Calculated properties

Q: What does PET-OMat-S (machine-learned potential) give for ZrNi6Si6 [P6/mmm] (+1.5% uniaxial strain along [0001])?
A: The strain energy is 2.865 meV per atom and the applied uniaxial stress (σ > 0 for tension) is 5.080 GPa.

Task: estimate the B3PW91 result for InAlPSb [P-4m2].
Answer: calculated lowest direct band-gap energy E_dir 1.277 eV

Q: What does DFT (r2SCAN) give for potassium iron(II) fluoride [P4/mmm] (remark: doubtful)?
A: The calculated band-gap energy is 0.00 eV.

Q: What does DFT (PBEsol) give for TiTa2W2Cr [C2/m] (+2.4% uniaxial strain along [100])?
A: The cell volume per atom is 16.1 Å³ per atom.

Q: What does DFT (PBE) give for NaAgTa2O6 [R3]?
A: The enthalpy of formation is -2.41 eV per atom.

As measured, Mn3Pt (Pm-3m) has a volume of 14.08 Å³/atom (diffraction).
Q: What does DFT (r2SCAN) give for Mn3Pt [P-4m2]?
A: The cell volume per atom is 14.7 Å³ per atom.

Q: What does PBEsol+D3(BJ) give for Zn3SSeTe [Cm] (-2.4% uniaxial strain along [010])?
A: The calculated lowest direct band-gap energy E_dir is 0.773 eV.

As measured, SnO2 (P42/mnm) has a highest zone-centre phonon of 782 cm⁻¹ (rutile, single crystal, B2g, Raman active).
Task: estimate the DFT (LDA) result for rutile tin dioxide (remark: without LO-TO splitting).
Answer: highest phonon wavenumber at q = 0 (without LO–TO splitting) 749 cm-1

Measurements on Al0.5In0.5N (alloy, wurtzite, P63mc) find an optical gap of 2.56 eV (film, sputtered on sapphire, degenerate n-type 10^20-10^21 cm-3, Burstein-Moss shifted).
Task: estimate the GLLB-SC result for InAlN2 [P3m1].
Answer: calculated band-gap energy 2.05 eV

Q: What does DFT (r2SCAN) give for Sn2Ge3SiN8 [Cm]?
A: The me* is 0.19 mₑ.

Q: What does rVV10 give for Mo4SSe7 [Pm] (-2% uniaxial strain along [100]) (remark: doubtful)?
A: The me* is 0.58 mₑ.

Q: What does DFT (PBEsol) give for Co3Ag [Pmmm] (-3% biaxial strain in the (001) plane)?
A: The cell volume per atom is 11.9 Å³ per atom.

Task: estimate the DFT (LDA) result for AgS [F-43m].
Answer: density of states within about 0.2 eV of the Fermi energy 0.814 states/eV per atom and ⟨vF⟩ 5.218 10⁵ m/s

Q: What does MACE-MPA-0 (machine-learned potential) give for B1 cesium bromide (-3% biaxial strain in the (001) plane)?
A: The lowest optical-branch frequency at the BZ center (negative for an imaginary mode) is 63.10 cm-1.

Q: What does PET-OMAD-S (machine-learned potential) give for Sr2H2ClBr [P4mm] (at 8 GPa)?
A: The cell volume per atom is 17.1 Å³ per atom.

Task: estimate the rSCAN result for LiBaBi [P-6m2].
Answer: directional harmonic mean hole mass ⟨1/mh*⟩⁻¹ 0.138 mₑ